Calculated properties

At the WC level, Ir<sub>3</sub>Ni (R-3m) shows a density of states within about 0.2 eV of the Fermi energy of 1.237 states/eV per atom, a ⟨v<sub>F</sub>⟩ of 4.137 10⁵ m/s and a largest on-site spin moment of 0.000 μ_B.
According to r2SCAN+D3(BJ), YLu<sub>2</sub>F<sub>3</sub>Br<sub>6</sub> (C2/m) (+1% uniaxial strain along [001], other dimensions held) has an E<sub>strained</sub> − E<sub>unstrained</sub> of 0.492 meV/atom and a longitudinal stress in uniaxial tension (+) or compression (−) of 0.570 GPa.
At the AM05 level, Mn<sub>3</sub>FeB<sub>4</sub> (Pm) (remark: doubtful: it includes the strain energy of another functional's geometry) shows a formation energy per atom of -0.5 eV atom⁻¹.
At the DFT (r2SCAN) level, ZrRuNiAl (F-43m) shows a bulk modulus of 182 GPa.
At the PET-OMat-S (machine-learned potential) level, CdAlAsSe (R3m) shows an atomic volume of 26 Å³ per atom.
According to LDA+SOC, VRh<sub>2</sub>Ni (P4/mmm) (on the lattice of TiRh2Ni) has a net magnetic moment μ of 0.0 μ_B/atom.
According to hybrid DFT (HSE06), NaLi<sub>2</sub>SbBr<sub>6</sub> (R-3) (on the lattice of NaLi2AsBr6) has a calculated bandgap energy of 3.8 eV.
At the r2SCAN+D3(BJ)-ATM level, Cu<sub>2</sub>SnBr<sub>6</sub> (R-3) (at 4 GPa) shows a calculated bandgap energy of 0.6 eV.
According to DFT (r2SCAN), AlIn<sub>3</sub>P<sub>4</sub> (P-43m) (-2% uniaxial strain along [111]) has a static dielectric constant κ of 12.
At the DFT (LDA) level, Y<sub>2</sub>RuZn (P4/mmm) shows an atomic volume of 20 Å³ per atom.
According to DFT-PBEsol, MgCd3ZnTe5 (R3m) has a hole effective mass m<sub>h</sub>* harmonically averaged over directions of 0.195 m_0, an arithmetic mean of the Voigt and Reuss shear moduli of 14.60 GPa, a modulus of elasticity (Hill average) of 39.18 GPa, a stiffness matrix element C11 of 63.99 GPa and a stiffness matrix element C12 of 30.94 GPa.
At the DFT (r2SCAN) level, HfNbCN (I4<sub>1</sub>md) shows an intrinsic resistivity at 300 K of 40 μΩ·cm.
According to GFN1-xTB (tight binding), GeC<sub>3</sub> (Imm2) has a mixing enthalpy (reference states: Ge and C, both in space group P63/mmc) of 1005 meV/atom.
According to hybrid DFT (HSE06), CaHgZnS3 (P3m1) has a calculated bandgap energy of 1.6 eV.
According to DFT (r2SCAN), InAl3 (C2/m) has a ρ of 4.394 g/cm3, an average nearest-neighbour interatomic distance of 2.877 Å, a unit cell dimension a of 9.779 Å, a cell length b of 3.046 Å, a lattice parameter c of 5.071 Å and an interaxial angle β in the conventional cell of 101.6 degrees.
According to DFT (r2SCAN), NiCu2In4 (R-3m) (+3% biaxial strain in the (0001) plane, other dimensions held) has a density of states within about 0.2 eV of the Fermi energy of 0.437 states/eV per atom, an E<sub>strained</sub> − E<sub>unstrained</sub> of 17.12 meV/atom and a direction-averaged in-plane stress σ<sub>ip</sub> (positive for tension) of 4.450 GPa.
According to rMS-RPBEl, MgAu<sub>3</sub> (I4/mmm) has a density of states within about 0.2 eV of the Fermi energy of 0.298 states/eV per atom and a ⟨v<sub>F</sub>⟩ of 11.19 10⁵ m/s.
According to rMS-RPBEl, MgTiNi4 (F-43m) has an atomic volume of 12 Å³ per atom.
At the MACE-MPA-0 (machine-learned potential) level, Al2PSb (R3m) (+1.5% uniaxial strain along [0001]) shows an atomic volume of 25 Å³ per atom.
According to DFT-PBEsol, Pt<sub>2</sub>AgAu<sub>5</sub> (I4/mmm) (-2% uniaxial strain along [110]) has an atomic volume of 16 Å³ per atom.
According to r2SCAN+D3(BJ), SrTiSi2O7 (Cmcm) has a static dielectric constant κ of 9.
At the DFT (r2SCAN) level, FrAgCu<sub>2</sub>Te<sub>2</sub> (C2/m) shows an electron effective mass of 0.38 m_0.
According to DFT-PBEsol, WNi<sub>4</sub> (I4/mmm) has a formation energy per atom of 0.0 eV atom⁻¹.
At the PET-MAD-S 1.6 (machine-learned potential) level, Au<sub>2</sub>AgCd (P4/mmm) shows an atomic volume of 18 Å³ per atom.
According to GAM, Al<sub>2</sub>NP (P3m1) (+1.6% biaxial strain in the (11-20) plane) (remark: without LO-TO splitting) has a highest phonon wavenumber at q = 0 (without LO–TO splitting) of 602 cm^-1.
According to PBEsol+SOC, CaPdAuAg (I-4m2) has a calculated bandgap energy of 0.0 eV.
According to DFT-PBEsol, VNi (P4/mmm) has a density of states within about 0.2 eV of the Fermi energy of 0.904 states/eV per atom, a ⟨v<sub>F</sub>⟩ of 3.706 10⁵ m/s, an arithmetic mean of the Voigt and Reuss shear moduli of 90.22 GPa, a modulus of elasticity (Hill average) of 239.0 GPa, a stiffness matrix element C11 of 405.9 GPa and a stiffness matrix element C12 of 105.6 GPa.
At the PET-OMAD-S (machine-learned potential) level, beta1-Cu<sub>3</sub>Al (Fm-3m) (-1% uniaxial strain along [001]) (remark: without LO-TO splitting) shows a highest phonon wavenumber at q = 0 (without LO–TO splitting) of 291 cm^-1.
According to hybrid DFT (HSE06), Te (P3121) has an atomic volume of 37 Å³ per atom. In experiments on it, the volume is 33.99 Å³/atom (diffraction).
At the r2SCAN+D3(BJ)-ATM level, CuHg2GaTe2S2 (P1) shows a formation energy per atom of -0.4 eV atom⁻¹.
According to DFT (r2SCAN), MgZnTe2 (Pmc21) has a formation energy per atom of -0.8 eV atom⁻¹.
According to DFT (LDA), CaCd<sub>2</sub>ZnSe<sub>4</sub> (R3m) has an electron effective mass of 0.09 m_0.